Formula; Space group; System; experimental value; Theory; Remark; Result
Pd3P2S8; P-3m1, #164; -; -; r2SCAN; -; theoretical lowest direct bandgap 1.825 eV
ordered Ga0.2Al0.8As; Cm, #8; -; -; PET-OMat-S (machine-learned potential); -; incompressibility 65 GPa
AlN; -; -; volume 10.43 Å³/atom (diffraction); PBEsol; -; cell volume per atom 10.5 A^3/atom
ZnSiP2 (11-20); P3m1, #156; 5.6 Å thick film; -; PBE; -; vacuum work function 5.47 eV
WS2; -; neutral antisite S on the W sublattice (S_W) in a sheet, supercell size: 36 atoms, chemical potential limit: W-rich; -; r2SCAN+SOC; doubtful: it includes the strain energy of another functional's geometry; E_form 7.51 eV
Sn2Ge2Se3S; -; 2D sheet; -; LDA; doubtful; valence band maximum below the vacuum level 4.85 eV
CeFeCoGe2 (100); I-4m2, #119; 6.0 Å thick film; -; PBEsol; doubtful; surface energy γ 1.94 J/m2
ordered Si0.75Ge0.25O2; P3, #143; -; -; r2SCAN+rVV10; doubtful: it includes the strain energy of another functional's geometry; ΔH_mix relative to SiO2 (P6322) and GeO2 (P6322) 6.767 meV per atom
MnFePdNi; P4mm, #99; -; -; PW91; -; net spin moment 1.90 Bohr magnetons per atom
WMo3STe7; Pm, #6; neutral Te vacancy (V_Te) (site 4 of 7), periodic cell with 48 atoms; -; optB88-vdW; -; density of states N(E) averaged over approximately EF ± 0.4 eV 0.367 states/eV per atom
Hf2TiC3 (010); Immm, #71; 9.0 Å thick film; -; r2SCAN; -; density of states N(E) averaged over approximately EF ± 0.2 eV 0.142 states/eV per atom
Al8As3PBi4; R3m, #160; -; -; PET-MAD-S 1.6 (machine-learned potential); -; "Hill shear modulus 29.63 GPa; Young's modulus E in the Hill approximation 75.20 GPa; elastic constant C11 93.82 GPa; elastic constant C12 32.97 GPa; elastic constant C13 30.11 GPa; elastic constant C33 115.8 GPa"
MnCoB4 (110); Pmm2, #25; 4.7 Å thick film; -; LDA; -; vacuum work function 5.29 eV
Pb4SnSe5 (110); I4/mmm, #139; 6.1 Å thick film; -; PBEsol; -; surface energy γ 0.19 J/m2
TiSiC2; P3m1, #156; neutral Ti vacancy (V_Ti) (site 3 of 3), periodic cell with 36 atoms; -; PBEsol; doubtful: the moment doesn't fit the electron count, so bands are partly filled on this k-mesh; "net magnetic moment of the simulation cell (spin only) 1.286 μB; highest spin moment of any atom 0.189 μB"
In2Ga2Se3S; -; 2D sheet; -; PBE+D4; doubtful; CBM depth below vacuum 4.37 eV
TiZnTe4 (100); P2/m, #10; 5.9 Å thick film; -; LDA; -; density of states N(E) averaged over approximately EF ± 0.2 eV 0.355 states/eV per atom
SnPtSe4; -; 2D sheet; -; PBEsol; -; valence band maximum below the vacuum level 5.44 eV
Pb2SnS2Se; P3m1; (11-20) surface, 8.5 Å film; -; PW91; -; CBM depth below vacuum 3.37 eV
ZrCoH3 (100); Cmcm, #63; 7.1 Å thick film; -; PBE; -; "density of states N(E) averaged over approximately EF ± 0.2 eV 0.432 states/eV per atom; electron spin polarization in an energy window around EF 26.35 %; highest spin moment of any atom 0.758 μB"
Heusler MnAu2Al (110); -; 4.5 Å thick film; -; PET-OMat-S (machine-learned potential); -; surface energy γ 0.88 J/m2
γ-TeO2 (010); -; 7.7 Å thick film; bulk TeO2 (α, P41212): optical gap 3.75 eV; HSE06@PBE; -; theoretical E_gap 4.34 eV
wurtzite MgO; P63mc; neutral O interstitial, 36-atom cell, Mg-rich; -; r2SCAN; -; E_form 7.29 eV
TiWO5; Pmn21, #31; -; -; PBE; -; theoretical E_gap 1.23 eV
NiFe (11-20); R-3m, #166; 8.8 Å thick film; -; EAM (force field); -; surface energy γ 1.85 J/m2
bulk Janus 2H-MoSSe; -; Se-site I (I_Se), 25% I doping, +1.5% biaxial strain in the (0001) plane; -; PBE+D3(BJ); -; theoretical highest occupied to lowest unoccupied eigenvalue gap 0.000 eV
HfSSe; Cm, #8; neutral Hf vacancy (V_Hf) (next to 3 S and 3 Se), supercell size: 27 atoms, reference: pure elements; -; PET-MAD-S 1.6 (machine-learned potential); doubtful: it includes the strain energy of another functional's geometry; E_form 7.00 eV
fluorite-type NiSi2 (111); -; 12.4 Å thick film; NiSi2 (Fm-3m): work function 5.03 eV; PBEsol; -; vacuum work function 4.60 eV
ordered PtGe0.5Si0.5 (010); P21/m, #11; 7.4 Å thick film; -; PBE; -; "⟨dNN⟩ 2.416 Å; slab thickness d between the centres of the outermost atoms 5.967 Å; minimum nearest-neighbour distance 2.366 Å"
HgZn2SeTe2; P3m1, #156; -; -; PBEsol; doubtful; "elastic constant C44 17.23 GPa; Poisson's ratio (Hill) 0.354; polycrystalline P-wave velocity 3.296 km/s; polycrystalline transverse sound velocity 1.566 km/s; Debye temperature derived from elastic moduli 172.5 K"
ordered Sn0.75Ge0.25O2; Immm, #71; O-site F (F_O) (site 1 of 3), 1 out of 16; -; PBEsol; -; energy of substitution 0.08 eV
CsBrF6; R-3; (11-20) surface, 8.0 Å film; -; PBEsol; -; "⟨dNN⟩ 2.028 Å; slab thickness d between the centres of the outermost atoms 7.019 Å; minimum nearest-neighbour distance 1.852 Å"